trigonal antimony triiodide ((0001) biaxial strain, ε = +2%) was studied in PBE+D3(BJ) (remark: without LO-TO splitting), where its highest phonon wavenumber at q = 0 (without LO–TO splitting) equals 160 1/cm. As measured, unstrained SbI3 (R-3) has a highest zone-centre phonon of 177 cm⁻¹ (powder, Au mode, dispersed in Nujol, infrared absorption).

Within PBEsol0, trigonal PbCdS2 [P3m1] is found to have a calculated Eg^dir of 3.079 eV.

Within GFN1-xTB (tight binding), GeSi2N4 [P21/m] (+3% biaxial strain in the (001) plane) is found to have a harmonic mean of the directional hole effective masses of 2.122 m_e, an E_strain of 19.38 meV atom⁻¹ and a direction-averaged in-plane stress σip (positive for tension) of 8.511 GPa.

alpha-ZrSi [Pnma] (-0.8% biaxial strain in the (001) plane) was studied in PBEsol, where its DOS within ~0.2 eV of EF equals 0.261 states/eV per atom, its E_strain equals 2.356 meV atom⁻¹ and its direction-averaged in-plane stress σip (positive for tension) equals -2.697 GPa.

Within PBE, orthorhombic cobalt monoboride [Pnma] (external pressure of 5 GPa) (remark: doubtful) is found to have a DOS within ~0.2 eV of EF of 0.184 states/eV per atom.

Within PBEsol, orthorhombic Rb2Pd3Se4 [Fddd] ((001) biaxial strain, ε = +0.75%) is found to have a unit cell dimension a of 6.396 Å, a lattice parameter b of 11.16 Å, a c lattice constant of 26.72 Å, a theoretical density of 5.613 g/cm^3, a mean nearest-neighbour (NN) spacing of 2.707 Å and a d_min(Se–first shell) of 2.455 Å. When Rb2Pd3Se4 (orthorhombic Fddd, layered kagome) is measured, a = 11.075, b = 27.094, c = 6.355 Å (powder XRD, on the paper's own axes).

monoclinic Pb6SeS5 [C2/m] ((010) biaxial strain, ε = -0.75%) was studied in LDA, where its E_strain equals 0.847 meV atom⁻¹ and its direction-averaged in-plane stress σip (positive for tension) equals -0.802 GPa.

orthorhombic beryllium bromide [Ibam] was studied in PBEsol+D3(BJ), where its calculated Eg^dir equals 5.335 eV.

Within MACE-MPA-0 (machine-learned potential), YMnBi2 [I4/mmm] is found to have an E_f of -0.28 eV atom⁻¹.

rhombohedral CdZnSe2 [R3m] was studied in LDA, where its E_f equals -0.57 eV atom⁻¹.

Within LDA, trigonal Pt3SeS5 [P3m1] ((0001) biaxial strain, ε = +3%) (remark: doubtful) is found to have a DOS within ~0.2 eV of EF of 0.142 states/eV per atom.

Within PBEsol, monoclinic Ta6O13 [C2/m] ((001) biaxial strain, ε = +0.8%) is found to have a DOS within ~0.4 eV of EF of 0.258 states/eV per atom, an E_strain of 2.315 meV atom⁻¹ and a direction-averaged in-plane stress σip (positive for tension) of 3.322 GPa.